Computed values

rev-vdW-DF2 gives the (100) surface of TiSnO4 (space group Cmmm) (10.0 Å film) an ionisation energy of 7.70 eV.
r2SCAN+D3(BJ) gives a sheet of 3R-molybdenum disulfide (space group R3m) (2 layers) (remark: doubtful) an ionisation energy of 5.59 eV. When MoS2 (2H monolayer, P63/mmc) is measured, the ionisation energy is 6.02 eV (monolayer, UPS).
PW91 gives a (110) film of disilicon dinitride oxide (about 9 Å thick, with Sb for the outermost N) an ionisation energy of 4.82 eV.
SCAN predicts that the (001) surface of monoclinic Cd₂P₃I (space group C2/c) (11.1 Å film) has an ionisation energy of 5.11 eV.
r2SCAN+rVV10 predicts that a sheet of tetragonal Pb₃SnO₄ (space group I4mm) (1 layer) (remark: doubtful) has an ionisation energy of 4.53 eV.
DFT (PBEsol) gives the (11-20) surface of trigonal MoSi₃C₄ (space group P3m1) (4.6 Å film) an ionisation energy of 5.16 eV.
DFT-LDA gives the (010) surface of orthorhombic tin monosulfide (space group Pnma) (4.0 Å film) an ionisation energy of 5.37 eV. Measurements on SnS (Pnma) find an ionisation energy of 4.71 eV (single crystal, 300 K, XPS).
vdW-DF-C09 predicts that C_N in a sheet of boron nitride (1 in 16) has an ionisation energy of 5.66 eV.
HSE06@PBE gives the (0001) surface of alpha-quartz silica (9.1 Å film) an ionisation energy of 9.75 eV. Experimentally, SiO2 (amorphous) has an ionisation energy of 9.4 eV.
DFT (PBEsol) gives a sheet of bismuth chloride an ionisation energy of 7.68 eV.
DFT (PBE) gives the (001) surface of Hf2S3O (space group P21) (19.7 Å film) an ionisation energy of 5.16 eV.
r2SCAN+D4 predicts that the (11-20) surface of alpha-lithium aluminate (space group R-3m) (7.0 Å film) has an ionisation energy of 5.89 eV.
HSE06@PBE predicts that the (110) surface of 3C-aluminum nitride (9.3 Å film) has an ionisation energy of 6.62 eV. When AlN (P63mc) is measured, the ionisation energy is 9.5 eV (air-exposed epitaxial film, unchanged after sputter and anneal, synchrotron ARUPS).
DFT (PBE) gives the (010) surface of orthorhombic PZT 50/50 (space group Amm2) (4.0 Å film) an ionisation energy of 4.94 eV.
MS2 gives the (110) surface of cubic strontium hydride (space group Fm-3m) (8.3 Å film) an ionisation energy of 3.69 eV.
DFT (PBE) gives the (11-20) surface of rhombohedral sodium bismuth sulfide (space group R-3m) (8.1 Å film) an ionisation energy of 4.84 eV.
HSE06 hybrid DFT predicts that a sheet of InAl₅Te₃Se₃ (remark: doubtful) has an ionisation energy of 6.13 eV.
HSE06@PBE gives a sheet of Ge2SSe (space group P21/m) (3 layers) an ionisation energy of 5.02 eV. Experimentally, Ge2SSe (alloy, Pnma) has an ionisation energy of 5.6 eV (XPS).
RPBE gives the (100) surface of Pb2SnSe3 (space group Immm) (10.7 Å film) (remark: doubtful: the k-points may have missed a band edge, or a crossing of bands) an ionisation energy of 3.82 eV.
HSE06+D3(BJ)-ATM gives the (001) surface of baddeleyite-type titanium dioxide (10.0 Å film) an ionisation energy of 8.72 eV. In the lab, TiO2 (P42/mnm) shows an ionisation energy of 7.57 eV (single crystal, (001) face, UPS work function plus XPS valence-band edge).
r2SCAN meta-GGA predicts that the (100) surface of FeB-type TiSi (space group Pnma) (6.5 Å film) has an ionisation energy of 2.96 eV.
r2SCAN+D3(BJ) gives a sheet of rhombohedral WMo₃S₄Se₄ (space group R3m) (1 layer) (remark: doubtful) an ionisation energy of 5.44 eV.
PBE0@PBE predicts that the (100) surface of monoclinic zirconia (space group P2₁/c) (5.1 Å film) has an ionisation energy of 8.90 eV.
DFT (PBE) predicts that the (100) surface of orthorhombic SnSiGe₂ (space group Pmn2₁) (8.2 Å film, hydrogen-capped) has an ionisation energy of 4.56 eV.
DFT (PBEsol) predicts that the (001) surface of cotunnite-type thorium disulfide (12.8 Å film) has an ionisation energy of 5.17 eV.
LAK gives a sheet of monoclinic indium(III) bromide (space group C2/m) (2 layers) an ionisation energy of 7.67 eV.
HSE06@PBE predicts that the (10-11) surface of trigonal lithium zirconium nitride (space group P-3m1) (5.0 Å film) has an ionisation energy of 3.40 eV.
HSE06@PBE gives a (0001) film of gallium oxide (about 9 Å thick) an ionisation energy of 8.17 eV.
r2SCAN meta-GGA gives the (001) surface of monoclinic zinc metastannate (space group C2/m) (11.8 Å film) an ionisation energy of 8.02 eV.
revTPSS gives a sheet of lead sulfide an ionisation energy of 4.43 eV.
revPBE predicts that the (001) surface of cubic cobalt antimony sulfide (space group P2₁3) (8.8 Å film) has an ionisation energy of 4.44 eV.
PBE+D3 gives the (100) surface of theta-alumina (space group C2/m) (17.2 Å film) an ionisation energy of 6.81 eV.